Q: What does LDA give for ordered Ga0.75Al0.25As0.25P0.5Sb0.25 [Aem2, orthorhombic] (remark: doubtful: it includes the strain energy of another functional's geometry)?
A: The enthalpy of formation is -0.35 eV/atom.

Task: estimate the PBE result for the barium zirconium lead oxide Ba2ZrPbO6 [Fm-3m, cubic].
Answer: D_calc 7.055 g/cm^3, nearest-neighbor distance averaged over all atoms 2.293 Å, a-axis length 8.572 Å and mean bond length between the Pb site and its 6 nearest neighbours 2.189 Å

In the lab, RuSi0.5Ge0.5 (alloy, P213) at ambient pressure shows a band gap of 0.2 eV (electrical transport).
Task: estimate the WC result for Ru2GeSi [P21] (at 4.5 GPa).
Answer: computed band-gap energy 0.17 eV

Q: What does PBE+D3(BJ) give for S3 Se1 Sn1 Ti1 [P3m1, trigonal] (-4.5% (0001) biaxial strain)?
A: The volume is 19.7 A^3/atom.

Q: What does PET-OMat-S (machine-learned potential) give for the Ag-Au-Sn compound AgAu2Sn [Pmm2, orthorhombic] (+3.6% uniaxial strain parallel to [010])?
A: The volume is 19.7 A^3/atom.

Task: estimate the LDA result for B1 GeC.
Answer: density of states within about 0.2 eV of the Fermi energy 0.393 states/eV per atom, ⟨v_F⟩ 6.775 10⁵ m/s and energy relative to the P63/mmc phase 415.7 meV/atom

Task: estimate the PET-MAD-S 1.6 (machine-learned potential) result for a two-dimensional structure of S2 Se2 V1 W1 (uniaxially strained in-plane by +1%, normal to a shortest lattice vector).
Answer: energy relative to the unstrained structure 0.909 meV/atom and 2D uniaxial stress σ (positive in tension) 0.955 N/m

Task: estimate the r2SCAN result for Na2O [Pn-3m].
Answer: computed E_g (direct) 1.070 eV

Task: estimate the r2SCAN result for ordered In0.5Ga0.5P [R-3m, rhombohedral].
Answer: D_calc 5.469 g/cm^3, nearest-neighbor distance averaged over all atoms 2.618 Å, a-axis length 3.750 Å, lattice constant c 18.43 Å and mean bond length between the P site and its 6 nearest neighbours 2.657 Å

Q: What does PBEsol give for the hafnium tin oxide HfSnO4 [Cmmm, orthorhombic]?
A: The static k value is 16.9.

Q: What does r²SCAN+rVV10 give for O3 Se1 Sn2 [R-3m, rhombohedral] (remark: doubtful)?
A: The hole effective mass m_h* harmonically averaged over directions is 2.121 m0.

Q: What does LDA give for In2GaAlP2As2 [Cm] (remark: doubtful: it includes the strain energy of another functional's geometry)?
A: The energy difference ΔE with respect to the Pm arrangement having 62% dissimilar-atom pairs is 4.915 meV/atom.

Q: What does PET-MAD-S 1.6 (machine-learned potential) give for the titanium vanadium tungsten silicide Ti2VWSi8 [C222, orthorhombic]?
A: The Hill shear modulus is 134.2 GPa, the VRH Young's modulus is 314.7 GPa, the Poisson's ratio (Voigt–Reuss–Hill average) is 0.173, the longitudinal wave speed c_L in a polycrystal is 7.663 km/s, the transverse sound velocity v_t of the polycrystalline aggregate is 4.819 km/s and the elastic-constant Debye temperature T_D is 666.6 K.

Q: What does HSE06 give for a two-dimensional structure of Hf1 S1 Te1 (-0.5% in-plane biaxial strain) (remark: doubtful: the gap is so narrow that the bands may be crossed or inverted)?
A: The computed E_g (direct) is 1.009 eV.

Q: What does LAK give for NaFeSn2O6 [C2/c] (remark: not the ground state)?
A: The max. atomic spin moment m_s is 4.160 μ_B.

Experimentally, unstrained AuMn (body-centred tetragonal, c/a < 1, P4/mmm) has an ordered moment of 4.2 μB (for Mn).
Task: estimate the PBE result for the Au-Mn compound AuMn [Pm-3m, cubic] (in the NiMn lattice).
Answer: density of states within about 0.2 eV of the Fermi energy 0.943 states/eV per atom, ⟨v_F⟩ 3.868 10⁵ m/s, spin polarisation in the vicinity of the Fermi level -57.43 % and max. atomic spin moment m_s 3.044 μ_B

Q: What does PBEsol give for the Ag-In compound AgIn [C2/m, monoclinic] (biaxially strained by -3.6% in the (001) plane, cell otherwise fixed) (remark: without LO-TO splitting)?
A: The highest phonon wavenumber at q = 0 (without LO–TO splitting) is 182 1/cm.

Q: What does PET-OMAD-S (machine-learned potential) give for Au3In2Ag [C2/m] (at 6 GPa)?
A: The volume is 17.7 A^3/atom.

Q: What does SevenNet-0 (machine-learned potential) give for C2 Si1 Zr1 [P3m1, trigonal] (remark: doubtful: the cell is unstable against strain in DFT)?
A: The Hill shear modulus is 60.32 GPa, the VRH Young's modulus is 164.3 GPa, the elastic stiffness c11 is 297.1 GPa, the elastic stiffness c12 is 130.2 GPa, the elastic stiffness c13 is 143.9 GPa and the elastic stiffness c33 is 367.3 GPa.

Q: What does rev-vdW-DF2 give for Cd1 Ge1 S2 [I4/mcm, tetragonal] (+2.4% (001) biaxial strain)?
A: The N(E_F) is 0.358 states/eV per atom, the energy relative to the unstrained structure is 1.804 meV/atom and the mean in-plane stress (negative in compression) is 0.527 GPa.

Task: estimate the r2SCAN result for the lead zirconium niobium oxide Pb3ZrNb2O9 [P4mm, tetragonal].
Answer: density of states within about 0.4 eV of the Fermi energy 0.279 states/eV per atom

Task: estimate the PBE+D3(BJ) result for ordered HfS0.4Se1.6 [P-3m1, trigonal] (+1.5% (0001) biaxial strain).
Answer: energy relative to the unstrained structure 4.627 meV/atom and mean in-plane stress (negative in compression) 2.095 GPa

Q: What does PET-OMAD-S (machine-learned potential) give for HfZrTi2Si4 [Pm] (+1.5% uniaxial strain along [001])?
A: The volume is 15.9 A^3/atom.

Q: What does BLYP give for the Fe-W compound Fe5W3 [Im-3m, cubic] (in the Mo5W3 lattice)?
A: The magnetic moment is 1.33 Bohr magnetons per atom.